DFT results

RbCuSc2Zr2F16 [P-1], (001) surface | r²SCAN | surface energy σ 0.43 J/m^2
BaLu2Se4 [#62] | r2SCAN+rVV10 | density 6.94 g/cm3 | decomposition energy ΔEd (compound minus competing phases) -68 meV atom⁻¹ | atomisation energy per atom 5.42 eV/atom [measured: density = 6.97 g/cm³ (CaFe2O4 type, X-ray)]
Mg6Pd5HfBr36 [P321], Li on Mg's site | derived from HSE06, and from the study of a defect (r2SCAN+rVV10, against HSE06's band edges, with one trapped carrier's self-interaction removed) | energy distance of the dopant acceptor level from the valence or conduction band edge, whichever is closer 0.96 eV
Li2PdGa [#216] | r²SCAN | calculated band gap Eg 0.00 eV
GeSi3O [#143] | r²SCAN | ΔHf -0.79 eV/atom
K2MgNb2O4F6 [Fmm2] | HSE | calculated band gap Eg 3.45 eV
CaTaN2 [#166], (10-14) facet | r²SCAN | surface energy σ 0.98 J/m^2
SrRh6As4 [#187] | LDA | volume per atom 15.2 Å³/atom [measured: volume = 15.66 Å³/atom (diffraction)]
Ba2PbO4 [Cmce], (010) surface | r²SCAN | surface energy σ 0.60 J/m^2
Ga4Sb2O9 [#55] | HSE | calculated minimum direct band gap 4.14 eV | calculated SOC-corrected band gap 4.08 eV | density 5.74 g/cm3 | decomposition energy ΔEd (compound minus competing phases) 0 meV atom⁻¹
BeCO3 [#167] | HSE | calculated band gap Eg 6.58 eV
UZr3C4 [#214] | r²SCAN | ΔHf -0.84 eV/atom
LaNi2Zn3 [#38], (011) facet | RPBE | RPBE E_ads(N2, molecular) -0.39 eV
AgMg6GaSe8 [#216] | r²SCAN | compression modulus 49 GPa
Ag3TaS4 [#215] | r²SCAN | compression modulus 24 GPa
NaSr2(SO4)(SeO4)(OH) [#152] | r²SCAN | volume per atom 13.5 Å³/atom